B2 TiRu [Pm-3m] by DFT (PBE) -> average volume per atom 15 A^3/atom; vs experiment: volume 14.42 Å³/atom (diffraction)
CuAu-ordered GaP$_{0.5}$As$_{0.5}$, +1% biaxial strain in the (001) plane by DFT (PBE) -> average volume per atom 22 A^3/atom
Ti$_{2}$NiAl$_{5}$ [No. 3] by EAM (force field) -> average volume per atom 16 A^3/atom
BaCaZr$_{2}$O$_{6}$ [No. 123] by MACE-MPA-0 (machine-learned potential) -> average volume per atom 15 A^3/atom